Computed values

At the PET-OMAD-S (machine-learned potential) level, BeHg3STe3 (space group Pmm2, no. 25) shows an atomic volume of 28.2 Å³ per atom. According to PBEsol, MgAg5Al4 (space group P4/mmm) has a lowest Γ-point phonon frequency excluding acoustic modes (imaginary reported as negative) of 46.90 1/cm. According to r2SCAN, anti-ThCr2Si2-type Gd2BiO2 ((001)-plane biaxial strain: +2%) has an atomic volume of 21.4 Å³ per atom. According to rMGGAC, TaW2S4Se2 (space group P3m1, no. 156) has a N(E) within ~0.2 eV of EF of 0.265 states/eV per atom. According to PBEsol, Bi4SnTe4 (space group C2/m, no. 12) has an atomic volume of 34.0 Å³ per atom. At the r2SCAN level, Au9Li2Cu (space group Cmmm, no. 65) shows a ρ_calc of 15.88 g/cc, a mean nearest-neighbour distance of 2.726 Å, a cell parameter a of 4.000 Å, a lattice parameter b of 12.05 Å, a unit-cell edge length c of 8.031 Å and a mean distance between the lithium site and the 12 closest atoms of 2.750 Å. At the optB88-vdW level, LaIrZn (space group P-62m, no. 189) (remark: doubtful: it includes the strain energy of another functional's geometry) shows a heat of formation of -0.69 eV/atom. At the r2SCAN level, BaMoF6 (space group R-3, no. 148) (strained +3.38% in shear between [11-20] and [0001]) shows a magnetization M of 0.25 μB/atom. According to HSE06, MgZn4S4Te (space group Imm2) has a heat of formation of -0.93 eV/atom. At the mBJ level, SrAg2SnS3Se (space group P1, no. 1) shows a strong-absorption edge at α = 10 × 10⁴ cm⁻¹ of 2.991 eV, a reflectivity at 589 nm of 22.00 %, a n(589 nm) of 2.763, an optical constant k at λ = 589 nm of 0.099, a n(193 nm) of 2.224 and an optical constant k at λ = 193 nm of 1.677. At the PBEsol level, YCu2Ni2In (space group P-4m2, no. 115) shows an atomic volume of 14.6 Å³ per atom. At the vdW-DF2 level, In8Al2P8BiSb (space group Pm, no. 6) shows an atomic volume of 29.5 Å³ per atom. According to WC, Cu2CdGeS4 (space group P1) (remark: doubtful: it includes the strain energy of another functional's geometry) has an energy difference ΔE with respect to the I-42m ordered configuration of 18.52 meV atom⁻¹. At the r2SCAN level, Ga5Al2N7 (space group Imm2) (Imm2 order with 48% unlike pairs) shows a ρ_calc of 5.333 g/cc, a mean nearest-neighbour distance of 1.913 Å, a cell parameter a of 3.158 Å, a lattice parameter b of 22.11 Å and a unit-cell edge length c of 4.463 Å. At the M05-2X level, CaPdCl6 (space group R-3m, no. 166) (remark: doubtful: the run may have ended in a false, metastable or unconverged electronic or spin state) shows a theoretical Eg of 4.49 eV. At the r2SCAN level, FeCoAl (space group I4mm, no. 107) (remark: doubtful) shows a C44 of 124.3 GPa, an orbital magnetic moment of the most magnetic element of 0.055 Bohr magnetons, a ν (Hill average) of 0.249, a longitudinal wave speed cL in a polycrystal of 6.432 km s⁻¹, a transverse elastic wave velocity in the polycrystal of 3.718 km s⁻¹ and a Debye temperature from elastic constants of 536.4 K. At the PBEsol level, Ti3Ag3Au (space group Cmmm, no. 65) ((010)-plane biaxial strain: -0.8%) shows a longest Au bond length in the first coordination shell of 3.288 Å and a strain along the (010) plane normal of 0.959 %. According to PBEsol, Mo4Ag (space group I4/m, no. 87) has a bulk modulus of 235 GPa. At the PBEsol level, ordered Sn0.25Si0.75O2 (space group C2, no. 5) ((001) plane strained biaxially by +4.5%, remaining dimensions unchanged) (remark: without LO-TO splitting) shows a highest phonon wavenumber at q = 0 (without LO–TO splitting) of 1168 1/cm. At the rSCAN level, C6H8I2N2Ni (space group P2/c) (remark: doubtful) shows a hole effective mass mh* harmonically averaged over directions of 4.085 m_e. According to PBEsol, epsilon-Co (space group P4_132, no. 213) ((110) plane strained biaxially by -4.5%, remaining dimensions unchanged) has a N(E) within ~0.4 eV of EF of 1.037 states/eV per atom, a DOS spin polarization near EF of -46.61 %, a maximum local spin moment of 1.657 Bohr magnetons and an average of the two in-plane principal stresses (tension taken as positive) of -32.15 GPa. Experimentally, unstrained Co (P63/mmc) has an ordered moment of 1.71 μB (powder, for Co). According to rev-vdW-DF2, TaMo2S3Se3 (space group Cm, no. 8) ((001) plane strained biaxially by +1.5%, remaining dimensions unchanged) has a N(E) within ~0.2 eV of EF of 0.369 states/eV per atom, a strain energy per atom of 3.140 meV atom⁻¹ and an average of the two in-plane principal stresses (tension taken as positive) of 1.836 GPa. According to LDA, Ga4As3Bi (space group P-43m, no. 215) has a longitudinal wave speed cL in a polycrystal of 4.290 km s⁻¹, a transverse elastic wave velocity in the polycrystal of 2.395 km s⁻¹ and a Debye temperature from elastic constants of 274.3 K. At the PBEsol+D3(BJ) level, BaSrSbBr (space group R3m, no. 160) shows an electron effective mass m* of 0.35 m_e.